ScZrRuRh intermetallic in F-43m, cubic | DFT-LDA | bulk modulus: 187 GPa
B3 BeS | AFQMC | bulk modulus: 101 GPa [observed: bulk modulus 105 GPa]
Ba2Sb2O2Te3 in C2/m, monoclinic | MACE-MPA-0 (machine-learned potential) | bulk modulus: 31 GPa
CaPd2Sn intermetallic in R-3m, rhombohedral | PET-MAD-S 1.6 (machine-learned potential) | bulk modulus: 58 GPa
AgBiF4 (silver bismuth fluoride) in P4/mmm, tetragonal | r²SCAN | bulk modulus: 82 GPa
Ga3AlP3Sb in R3m | GFN1-xTB (tight binding) | bulk modulus: 68 GPa
BaBi2S4 (barium bismuth sulfide) in Cmcm, orthorhombic | PET-OMat-S (machine-learned potential) | bulk modulus: 52 GPa
WRh7 intermetallic in Fm-3m, cubic | HSE | bulk modulus: 308 GPa
ordered Ge0.125Si0.875 in Cmm2, orthorhombic | r²SCAN | bulk modulus: 86 GPa
NbGe2 (niobium germanide) in I4/mmm, tetragonal | PET-OMat-S (machine-learned potential) | bulk modulus: 126 GPa
Ti4InGeC2 in P-6m2, hexagonal | GGA-PBEsol | bulk modulus: 152 GPa
Sr2YS3 in P-3m1 | PET-OMat-S (machine-learned potential) | bulk modulus: 61 GPa
ordered CsBa0.5Sr0.5Cl3 in P4/m, tetragonal | GGA-PBEsol | bulk modulus: 20 GPa
GaIn3N3As in P3m1, trigonal | HSE12s | bulk modulus: 116 GPa
AuAsCO in P2_1/m, monoclinic | DFT-LDA | bulk modulus: 28 GPa
Ta2NbMo3 in P4/mmm | PET-OMat-S (machine-learned potential) | bulk modulus: 218 GPa
IrCu2Al intermetallic in P2/m, monoclinic | GGA-PBEsol | bulk modulus: 200 GPa
HfNb2Pt intermetallic in P4_2/mmc, tetragonal | GGA-PBEsol | bulk modulus: 202 GPa
tetragonal MgH2 | GGA-PBEsol | bulk modulus: 52 GPa [observed: bulk modulus 43 GPa (give or take 2, at room temperature)]
Sc8Zr2ZnIn intermetallic in I4/mmm, tetragonal | GGA-PBEsol | bulk modulus: 68 GPa
Ti2NbAl5 intermetallic in Pmm2, orthorhombic | MACE-MPA-0 (machine-learned potential) | bulk modulus: 136 GPa
Y2SSe2 in Immm, orthorhombic | r²SCAN | bulk modulus: 49 GPa
TiIn3 intermetallic in I4/mmm, tetragonal | HSE | bulk modulus: 84 GPa
ScAgSi (scandium silver silicide) in P-6m2, hexagonal | GGA-PBEsol | bulk modulus: 112 GPa
Cu2InGaTe2Se2 in P1 | GGA-PBEsol | bulk modulus: 59 GPa
Cu2SnCl6 (copper tin chloride) in R3, rhombohedral | HSE06+D3(BJ) | bulk modulus: 22 GPa
CdZn6S7 (cadmium zinc sulfide) in R3m, rhombohedral | Stillinger-Weber (force field) | bulk modulus: 77 GPa
ordered Mg0.5Cd0.25Zn0.25Te in I-4, tetragonal | PET-OMAD-S (machine-learned potential) | bulk modulus: 39 GPa
In2Ga2AsSb2P in Pm | PET-OMat-S (machine-learned potential) | bulk modulus: 48 GPa
BaPtZn2Si (barium platinum zinc silicide) in I4mm, tetragonal | GGA-PBEsol | bulk modulus: 80 GPa
Cs2ThPbS4 (cesium thorium lead sulfide) in P2/m, monoclinic | GGA-PBEsol | bulk modulus: 40 GPa
Rh5Al3 intermetallic in Cmmm, orthorhombic | PET-OMat-S (machine-learned potential) | bulk modulus: 197 GPa